Computed values

TiGe$_2$O$_6$ (C2), +0.75% biaxial strain in the (001) plane; PBE0; computed smallest direct gap 6.861 eV
SiO$_2$ (I4$_1$/amd); DFT-PBE; energy relative to the P3221 structure 234.6 meV/atom
Sb4SeTe5 (P1); r²SCAN+D3(BJ); longest distance from Sb to its first shell of neighbours 3.211 Å
Se (P3121), -1.5% biaxial strain in the (0001) plane; PBE+D3(BJ); strain normal to the (0001) plane 0.848 %
GeSe (F$\bar{4}$3m); DFT (LDA) (remark: doubtful: it includes the strain energy of another functional's geometry); energy of formation 0.14 eV per atom [observed: GeSe (Pnma): formation enthalpy -50.3 kJ/mol (298.15 K, fluorine combustion calorimetry)]
CoNiSi (F$\bar{4}$3m); DFT (LDA); mean Fermi velocity 2.143 10⁵ m/s
Cs3HI2 (P4/mmm); PBE+D3(BJ) (remark: without LO-TO splitting); top optical phonon 516 cm⁻¹
Fe$_3$In$_2$ (R$\bar{3}$m), +1% biaxial strain in the (0001) plane, other dimensions held; vdW-DF-C09; net moment 1.19 μB per atom
AlI$_3$O$_9$ (P6$_3$); DFT (LDA); energy of formation -0.89 eV per atom
Mo2ReS5Se, two-dimensional (2D) nanosheet, uniaxial Δa/a0 = +1%, with a the shortest lattice vector; WC (remark: doubtful); work function 4.41 eV
Sn$_3$C$_2$ (Imm2); DFT (LDA) (remark: doubtful: it includes the strain energy of another functional's geometry); energy of formation 0.94 eV per atom
ordered CdS$_{0.5}$Te$_{0.5}$ (P3m1); DFT-PBEsol; volume 29.0 Å³ per atom
Janus PtSSe (P3m1); DFT-r2SCAN (remark: doubtful); density of states within about 0.2 eV of the Fermi level 0.108 states/eV per atom
In3Ga5TeSe7 (Cm); PBE+D3 (remark: doubtful: it includes the strain energy of another functional's geometry); energy of formation -0.54 eV per atom
Sb2SSeI2, sheet, +3% biaxial strain in its plane; PBE+D3; computed band gap 1.62 eV
Ga$_2$AlN$_3$ (C2/m); r²SCAN+SOC; computed smallest direct gap 1.506 eV [observed: Ga2AlN3 (alloy, P63mc): band gap 4.09 eV (film, photoluminescence peak)]
TaCu (R$\bar{3}$m); DFT-PBE; density of states within about 0.2 eV of the Fermi level 0.767 states/eV per atom; mean Fermi velocity 5.412 10⁵ m/s
Pd2HgAg (C2/m), -2% biaxial strain in the (010) plane; MACE-MPA-0 (machine-learned potential); volume 17.1 Å³ per atom
open-framework Si (Si24) (Cmcm), -1.5% biaxial strain in the (100) plane; DFT-PBE; volume 21.5 Å³ per atom [observed: unstrained Si (Fd-3m): volume 20.02 Å³/atom (diffraction)]
ordered ZnSe$_{0.25}$Te$_{0.75}$ (R3m), +1.5% uniaxial strain along [0001], other dimensions held; PET-MAD-S 1.6 (machine-learned potential); energy relative to the unstrained cell 1.725 meV/atom; uniaxial stress, positive in tension 1.374 GPa
ordered Zr$_{0.5}$Ti$_{0.5}$Se$_2$ (I$\bar{4}$m2), -1.5% uniaxial strain along [100]; DFT-PBEsol; computed band gap 0.00 eV
beta-Zn$_2$V$_2$O$_7$ (C2/m), at 3 GPa; DFT (LDA) (remark: doubtful); hole mass (harmonic mean over directions) 2.130 m_e
cubic CaTiO3 (Pm-3m); DFT-PBEsol; mean electron mass 0.53 electron masses
MoSSe, ultrathin sheet; PBE+SOC (remark: doubtful); ionization potential 5.93 eV